Task: estimate the r2SCAN+rVV10 result for monoclinic lithium chromium chloride (Li2CrCl4) [C2/m, no. 12].
Answer: average volume per atom 19.2 Å³/atom
In the lab, Li2CrCl4 (C2/c) shows a volume of 20.39 Å³/atom (diffraction).